Calculated properties

We ran r²SCAN+rVV10 on In2 Mg1 S2 Se2 in Imma and found that its formation energy with respect to competing phases is 33 meV/atom and its cohesion energy is 3.62 eV/atom.
We ran r²SCAN on Mo2 P1 Ti1 in I-42m and found that its V/N is 14.7 A^3/atom.
When Ba40 Bi14 Ge1 Mo1 O16 in I4/mmm is calculated with r²SCAN+rVV10, the formation energy from the elements is -1.81 eV/atom.
When Cs1 Te4 Y1 in P4/nmm is calculated with r²SCAN+rVV10, the V/N is 35.5 A^3/atom.
We ran r²SCAN on B1 Mg2 O6 Ta1 in Pnma and found that its density is 5.63 g/cm^3, its formation energy with respect to competing phases is 2 meV/atom and its cohesion energy is 6.46 eV/atom.
We ran r²SCAN+rVV10 on Ba1 Pt1 Sb1 in P-6m2 and found that its V/N is 29.3 A^3/atom.
When NaBa4SiS4 in I-4 is calculated with r²SCAN, the V/N is 31.7 A^3/atom.
We ran r²SCAN on Al3 O8 Zn3 in R-3m and found that its bulk modulus B is 197 GPa.
When the (10-10) surface of SnTe in P63/mmc is calculated with r²SCAN+rVV10, the surface energy per unit area is 0.42 J m⁻².
When Cu2 Hf1 P2 in P-3m1 is calculated with r²SCAN, the formation energy from the elements is -0.71 eV/atom.
When Co1 Ga2 Ru1 in Fm-3m is calculated with r²SCAN, the bulk modulus B is 187 GPa.
We ran RPBE on the (001) surface of Ta6Ga2Ge9As in C2 (remark: on (001), next to Ge and Ta) and found that its E_ads(dissociated N2, adjacent fragments, RPBE) is -0.95 eV.
We ran HSE06 on Al8 Fr1 Li3 Sb4 Te8 in I-4m2 and found that its calculated band gap is 1.77 eV.
We ran r²SCAN+U on Ba7Cu4PdIr4O24 in Cmm2 and found that its V/N is 13.6 A^3/atom.
We ran r²SCAN+D4 on bismuth dioxide in C2/c and found that its V/N is 14.1 A^3/atom. In the lab, it shows a volume of 13.98 Å³/atom (diffraction).
When Ta2WSi in P42/nbc is calculated with r²SCAN, the net magnetic moment μ is 0.00 Bohr magnetons per atom.
When Ga1 In1 Te2 in P63mc is calculated with HSE06, the calculated band gap is 0.86 eV.
When B2 Co2 Fe3 in Cmmm is calculated with r²SCAN, the formation energy from the elements is -0.19 eV/atom.
When Ba1 Ge1 O4 Sr1 in Pnma is calculated with r²SCAN, the V/N is 15.7 A^3/atom.
When sodium cuprate(III) in C2/m is calculated with r²SCAN, the density is 4.32 g/cm^3 and the cohesion energy is 3.82 eV/atom.
We ran HSE06 on Al2 Se1 Te2 in Cc and found that its calculated smallest direct band-gap energy E_g,dir is 2.95 eV and its calculated E_g^SOC is 2.53 eV.
When K2 O4 Ti1 in C2/c is calculated with r²SCAN, the shear modulus μ is 26 GPa and the elastic modulus is 68 GPa.
We ran r²SCAN on a neutral vacant Ni site in Ni3 Y1 in P-4m2 and found that its net moment change per monovacancy (ΔM_vac) is -0.58 Bohr magnetons.
When CuW2N3 in P63/mmc is calculated with r²SCAN, the shear modulus μ is 111 GPa and the elastic modulus is 296 GPa.
When Mo4 N15 Ti12 in P4/mmm is calculated with r²SCAN, the bulk modulus B is 305 GPa.
When Sn3Se4 in R-3m is calculated with r²SCAN+rVV10, the elongation of the Wulff shape is 1, the flatness of the Wulff construction is 2.07, the largest {hkl} Wulff area fraction is 39 %, the surface energy weighted by Wulff facet area fractions is 0.27 J m⁻², the E_f of a 5 nm nanoparticle is -0.361 eV/atom and the particle sphericity from the Wulff construction is 0.85.
When the (101) B1 Ge3 Nb5 surface in Pnma is calculated with r²SCAN, the surface energy per unit area is 1.81 J m⁻².
We ran r²SCAN on the (110) Bi1 O6 Sr2 V1 surface in Cmc21 and found that its surface energy per unit area is 0.68 J m⁻².
We ran r²SCAN on Hf2 Mg1 N4 Ti1 in P4/mmm and found that its net magnetic moment μ is 0.00 Bohr magnetons per atom.
We ran HSE06 on As7 C1 F1 In8 S31 in P1 and found that its calculated band gap is 2.96 eV.
We ran HSE06 on B8 F4 O13 Sr3 in Cm and found that its calculated band gap is 8.89 eV.
When niobium phosphide in I41md is calculated with r²SCAN, the density is 6.44 g/cm^3, the formation energy with respect to competing phases is -166 meV/atom, the cohesion energy is 6.02 eV/atom and the electronic density of states at the Fermi level N(E_F) is 0.05 per eV per atom. Experiment gives it a density of 6.48 g/cm³ (β).